PBEsol predicts that In$_3$Sr (space group P6$_3$/mmc, hexagonal) has a volume of 27.1 Å³ per atom.
SevenNet-l3i5 (machine-learned potential) predicts that Ga3AlN4 (space group Cm) has a volume of 11.4 Å³ per atom.
MACE-MPA-0 (machine-learned potential) gives AlInN$_2$ (space group P3m1, trigonal) a volume of 13.2 Å³ per atom.
MACE-MPA-0 (machine-learned potential) gives ZrTaC$_2$ (space group R$\bar{3}$m, rhombohedral) a volume of 12.0 Å³ per atom.
PBE+D3(BJ) gives SnGeBiSb$_3$Te$_8$ (space group Cm, monoclinic) a volume of 31.4 Å³ per atom.
In the lab, SiS2 (I-42d) shows a volume of 21.34 Å³/atom (diffraction). PET-OMat-S+D3(BJ) (machine-learned potential) predicts that silicon disulfide (SiS$_2$) (space group Pa$\bar{3}$, cubic) has a volume of 15.3 Å³ per atom.
PBEsol predicts that AlGaP$_2$ (space group Cm, monoclinic) has a volume of 20.6 Å³ per atom.
Experiment gives ZnWO4 (P2/c) a volume of 11.03 Å³/atom (diffraction). PET-MAD-S 1.6 (machine-learned potential) gives zinc tungstate (ZnWO$_4$) (space group P2/c, monoclinic) a volume of 10.9 Å³ per atom.
SevenNet-l3i5 (machine-learned potential) gives Ga$_2$NP (space group R3m, rhombohedral) a volume of 16.3 Å³ per atom.
PBE gives VTiGe2 (space group Immm) a volume of 15.4 Å³ per atom.
PET-MAD-S 1.6 (machine-learned potential) predicts that Hf$_2$ZrN$_4$ (space group Fd$\bar{3}$m, cubic) has a volume of 13.2 Å³ per atom.
LDA predicts that PtNiSi$_2$ (space group Pmc2$_1$, orthorhombic) has a volume of 13.1 Å³ per atom.